Computed values

Q: What does DFT-PBEsol give for CdZn7As8O28 (P1)?
A: The V/N is 12.0 Å3/atom.

Task: estimate the r²SCAN+U+rVV10 result for Cu$_{2}$HgO$_{4}$ (I4$_{1}$/a).
Answer: V/N 10.9 Å3/atom

Task: estimate the DFT (r2SCAN) result for MoCoGa (F-43m).
Answer: V/N 14.5 Å3/atom

Task: estimate the DFT (r2SCAN) result for Ni23OsSi8 (P4/mmm).
Answer: V/N 10.6 Å3/atom

Q: What does DFT (r2SCAN) give for B$_{3}$C$_{17}$ (R-3)?
A: The V/N is 6.3 Å3/atom.

Q: What does DFT (r2SCAN) give for Na$_{4}$MgMoN$_{4}$ (I222)?
A: The V/N is 14.7 Å3/atom.

Q: What does DFT (r2SCAN) give for melilite-type Pb$_{2}$ZnSi$_{2}$O$_{7}$?
A: The V/N is 14.2 Å3/atom.

Task: estimate the DFT (r2SCAN) result for Cu24Al7Sb (Pm-3m).
Answer: V/N 12.3 Å3/atom

Q: What does r²SCAN+U+rVV10 give for CuP$_{2}$O$_{6}$ (C2/c)?
A: The V/N is 11.0 Å3/atom.

Q: What does hybrid DFT (HSE06) give for Sr$_{4}$PbO$_{5}$ (I4/m)?
A: The V/N is 17.2 Å3/atom.

Task: estimate the r²SCAN+rVV10 result for La$_{24}$AcAs$_{23}$ (I4/mmm).
Answer: V/N 26.4 Å3/atom

As measured, BPO4 (I-4) has a volume of 10.38 Å³/atom (diffraction).
Task: estimate the hybrid DFT (HSE06) result for cristobalite-type BPO4 (I-4).
Answer: V/N 10.7 Å3/atom